Calculated properties

Rb₂AsOF₅ (space group I4mm) | PBEsol+D3(BJ) (remark: doubtful) | hole eff. mass (directional harmonic avg.): 4.648 m₀
Al₂B₃As₃Sb₂ (space group C2), germanium on the aluminum site (site 2 of 2), substituted fraction x = 1/10 | HSE06 | energy of substitution: 1.66 eV
TiTa2Mo (space group Immm) | PBEsol | DOS near E_F (about ±0.2 eV): 1.123 states/eV per atom | Fermi-surface average of v_F: 4.071 10⁵ m/s | Hill-averaged shear modulus G_H: 72.45 GPa | VRH-averaged elastic modulus E: 193.0 GPa | ν_VRH: 0.332 | longitudinal sound velocity v_l (polycrystalline): 4.789 km/s
Ba₂Ca₂P₂O (space group I4/mmm) | r2SCAN | average electron effective mass: 0.26 m₀
Fe3Ge (space group Pm-3m), (311) surface, 5.4 Å film | r2SCAN | magnetic moment per atom: 2.05 μ_B/atom
Ca₃Au₈Sn₃ (space group P1̄), neutral calcium monovacancy (next to 11 Au and 5 Sn), 28-atom supercell | optPBE-vdW | DOS near E_F (about ±0.4 eV): 0.394 states/eV per atom
Cs₂Au₂SnS₄ (space group Fddd) | r2SCAN | lattice constant a: 6.190 Å | unit-cell parameter b: 14.49 Å | c-axis lattice parameter: 25.07 Å; vs measured: a = 6.143, b = 14.296, c = 24.578 Å (diffraction, on the paper's own axes)
Ca₃STe₂ (space group P3̄m1) | LDA | calculated largest gap near E_F: 1.137 eV | calculated HOMO-LUMO energy gap ΔE_HL: 1.137 eV
Ir₂Ni₅Ga (space group Fmmm), (110) surface, 10.4 Å slab | vdW-DF2 (remark: doubtful: it includes the strain energy of another functional's geometry) | surface energy per unit area: 1.13 J/m^2
La2PdIn2 (space group C2/m), (010) surface, 6.0 Å film | TASK | DOS near E_F (about ±0.2 eV): 0.545 states/eV per atom
Zr₅FePt₂ (space group Pbam) | PBEsol | DOS near E_F (about ±0.4 eV): 1.001 states/eV per atom | Hill-averaged shear modulus G_H: 24.29 GPa | VRH-averaged elastic modulus E: 68.72 GPa | ν_VRH: 0.415 | longitudinal sound velocity v_l (polycrystalline): 4.129 km/s | transverse acoustic velocity v_T in polycrystalline form: 1.576 km/s
CrFCl₂ (space group Immm), selenium on the chlorine site, substituted fraction x = 1/16 | rVV10 | M_tot per cell: 1 μ_B | largest on-site spin moment: 2.451 μ_B
K₂SBr₅Cl (space group I4mm) | PET-MAD-S 1.6+D3(BJ) (machine-learned potential) | V/N: 28.7 A^3/atom
Rb2CaCdF6 (space group Fm-3m), Al substituting for Cd, 1 in 4 | PBEsol | energy of substitution: -2.07 eV
Nb4AgSnC2 (space group P-6m2), (11-20) surface, 7.9 Å film | r²SCAN+D3(BJ) | DOS near E_F (about ±0.2 eV): 0.565 states/eV per atom
Hf₄NiGe (space group I422) | WC | calculated energy gap: 0.00 eV
orthorhombic lanthanum gallate (space group Pnma), barium on the lanthanum site, substituted fraction x = 1/8 | HSE06 (remark: doubtful: the run may have ended in a false, metastable or unconverged electronic or spin state) | calculated HOMO-LUMO energy gap ΔE_HL: 0.000 eV | largest on-site spin moment: 0.092 μ_B
CaPbSn₂O₆ (space group Amm2), neutral lead-on-tin antisite, 30 atoms per supercell, pure elements as reference | LDA (remark: doubtful: it includes the strain energy of another functional's geometry) | ΔE_f: 2.44 eV
BaCuSi (space group P-6m2), (11-20) surface, 6.2 Å film | r2SCAN | work function φ: 2.67 eV
HfTa₅C₆ (space group P3̄m1), neutral hafnium-on-tantalum antisite (site 2 of 3), 48 atoms per supercell, pure elements as reference | PBEsol | ΔE_f: -0.82 eV
CaAlSi (space group I41md), (100) surface, 12.6 Å film | r2SCAN | DOS near E_F (about ±0.2 eV): 0.368 states/eV per atom
NaCa₃Bi₂H (space group Immm) | HSE06 | calculated energy gap: 1.47 eV
BaRhAg₂In₄ (space group R3̄m), (112̄0) surface, 11.5 Å slab | PBEsol | work function φ: 3.79 eV
LaTi₂Ir₂ (space group I4/mmm), neutral titanium interstitial, 25 atoms per supercell, pure elements as reference | r²SCAN+SOC (remark: doubtful: it includes the strain energy of another functional's geometry) | ΔE_f: 1.98 eV
Ba4SrIn6 (space group P-6m2), Ga substituting for In (10-fold site), 1 in 18 | r2SCAN | lattice constant a: 6.322 Å | c-axis lattice parameter: 11.36 Å | average distance from the impurity site to the 10 nearest atoms: 3.432 Å | ΔV/V (per-atom volumes): -0.987 %
Ag₄TeO₅ (space group I4/m), (001) surface, 3.9 Å slab | HISS | calculated energy gap: 2.37 eV
monocalcium aluminate (space group P2₁/m), lead on the calcium site, substituted fraction x = 1/4 | r²SCAN+rVV10 | energy of substitution: 5.15 eV
Ti4Mo3, (10-11) film, about 11 Å thick ({433} on the underlying cubic axes), with Ta for the outermost Ti | HSE06 | DOS near E_F (about ±0.2 eV): 0.927 states/eV per atom
copper(II) oxide (space group I4/m) | SevenNet-l3i5 (machine-learned potential) | V/N: 12.1 A^3/atom; vs measured: CuO (C2/c): volume 10.13 Å³/atom (diffraction)
ordered TiPtGe₀.₇₅Si₀.₂₅ (space group Cm), neutral titanium monovacancy (site 1 of 4), 36 atoms per supercell, pure elements as reference | PBEsol | ΔE_f: 4.42 eV
PtHg, (110) film, about 8 Å thick, with Ag for the outermost Hg | r2SCAN | DOS near E_F (about ±0.2 eV): 0.457 states/eV per atom
wurtzite magnesium selenide (space group P6₃mc), iodine on the selenium site, substituted fraction x = 1/36 | r²SCAN+rVV10 (remark: doubtful: it includes the strain energy of another functional's geometry) | energy of substitution: 2.54 eV